{"compound": "niobium sulfide (NbS)", "space_group": "P-6m2", "method": "PBEsol+DMFT", "maximum PM-phase persistent d-shell moment [Bohr magnetons]": 0.124, "instantaneous d-shell moment (maximum over sites) [Bohr magnetons]": 1.718, "mass enhancement factor": 1.120}
{"compound": "yuanjiangite (AuSn)", "system": "+1.2% biaxial strain in the (0001) plane", "method": "vdW-DF", "remark": "without LO-TO splitting", "highest Γ-point phonon frequency [1/cm]": 142}
{"compound": "PdNi2Sn4 intermetallic", "space_group": "R-3m", "system": "at 8 GPa", "method": "MACE-MPA-0 (machine-learned potential)", "minimum optical phonon frequency ω_min at the Γ point (imaginary modes negative) [1/cm]": 86.02}
{"compound": "rhodium aluminum sulfide (RhAl3S6)", "space_group": "R-3", "system": "+0.8% uniaxial strain along [0001]", "method": "r²SCAN", "E(ε) − E(0) [meV atom⁻¹]": 0.393, "tension-positive uniaxial stress [GPa]": 0.907}
{"compound": "cadmium zinc telluride (CdZn2Te3)", "space_group": "Cmc21", "method": "r2SCAN+rVV10", "direction-averaged hole mass mh (harmonic mean) [m_0]": 0.281}
{"compound": "Na2H2ClF3", "space_group": "Pm", "system": "+1.5% biaxial strain in the (001) plane", "method": "rev-vdW-DF2", "calculated Eg (direct) [eV]": 4.622}
{"compound": "La6Al2NO", "space_group": "Fm-3m", "method": "PET-OMAD-S (machine-learned potential)", "incompressibility [GPa]": 64}
{"compound": "YPdAlSi2", "space_group": "I-4m2", "method": "r²SCAN", "density of states within about 0.2 eV of the Fermi energy [states/eV per atom]": 0.299, "direction-averaged Drude plasma frequency [eV]": 3.112, "ab-plane unscreened plasma frequency [eV]": 2.918, "ħω_p,c [eV]": 3.466, "⟨ρλ⟩ (orientational average) [10⁻¹⁶ Ω m²]": 24.03, "ρλ figure of merit for basal-plane transport [10⁻¹⁶ Ω m²]": 27.76}
{"compound": "NbW2Mo9", "space_group": "Immm", "system": "-0.75% biaxial strain in the (010) plane", "method": "AM05", "calculated E_gap [eV]": 0.00}
{"compound": "Pt8Cu2ZnHg", "space_group": "I4/mmm", "method": "vdW-DF2", "volume [Å3/atom]": 17.0}
{"compound": "Ca3STe2", "space_group": "I4/mmm", "method": "HSE06", "ΔHf [eV/atom]": -1.93}
{"compound": "AlCoCuNi intermetallic", "space_group": "Pmmm", "method": "HSE06", "remark": "doubtful; without LO-TO splitting", "highest Γ-point phonon frequency [1/cm]": 326}
{"compound": "Pb2Sn2Se3Te", "space_group": "Cm", "method": "r²SCAN", "calculated E_gap [eV]": 0.46}
{"compound": "AgRuAu2", "space_group": "I-4m2", "method": "OFR2", "ΔHf [eV/atom]": 0.40}
{"compound": "FeCo3Ni2Zn2N2", "space_group": "Fmmm", "method": "PBEsol", "ΔHf [eV/atom]": -0.18}
{"compound": "ZnHOF", "space_group": "Cm", "method": "r²SCAN", "average high-frequency dielectric constant": 2.576, "direction-averaged n(0)": 1.605}
{"compound": "AlCdInO4", "space_group": "R3m", "method": "AM05", "volume [Å3/atom]": 12.5}
{"compound": "Ca3NSb", "space_group": "P63/mmc", "expt.": "Ca3NSb (Pm-3m): volume 22.87 Å³/atom (diffraction)", "method": "PET-MAD-S 1.6 (machine-learned potential)", "volume [Å3/atom]": 24.2}
{"compound": "gallium aluminum nitride (Ga2Al3N5)", "space_group": "I4/mmm", "system": "at 6 GPa", "method": "r²SCAN", "remark": "doubtful: the result may have an error that comes from the set-up or the analysis", "minimum optical phonon frequency ω_min at the Γ point (imaginary modes negative) [1/cm]": 146.2}
{"compound": "strontium lead sulfide (Sr2PbS4)", "space_group": "P21/m", "method": "TM", "direction-averaged hole mass mh (harmonic mean) [m_0]": 0.494}
{"compound": "potassium lanthanum sulfide (KLaS2)", "space_group": "R-3m", "system": "-3% uniaxial strain along [1-100]", "expt.": "unstrained KLaS2 (R-3m): volume 28.79 Å³/atom (300 K, diffraction)", "method": "SOGGA", "volume [Å3/atom]": 27.6}
{"compound": "sodium strontium phosphide (NaSrP)", "space_group": "P4/nmm", "method": "PBEsol", "Debye temperature from elastic constants [K]": 223.8}
{"compound": "Cu2ZnSiS4", "space_group": "Pmn21", "system": "at 2.5 GPa", "expt.": "Cu2ZnSiS4 (orthorhombic, wurtzite-derived, Pmn21) at ambient pressure: band gap 3.04 eV", "method": "DSH", "calculated E_gap [eV]": 3.37}
{"compound": "sodium scandium oxide (Na3ScO3)", "space_group": "Pm-3m", "method": "PET-OMAD-S (machine-learned potential)", "longitudinal sound speed in the polycrystalline material [km s⁻¹]": 7.673, "polycrystalline transverse sound velocity [km s⁻¹]": 4.533, "Debye temperature from elastic constants [K]": 641.1}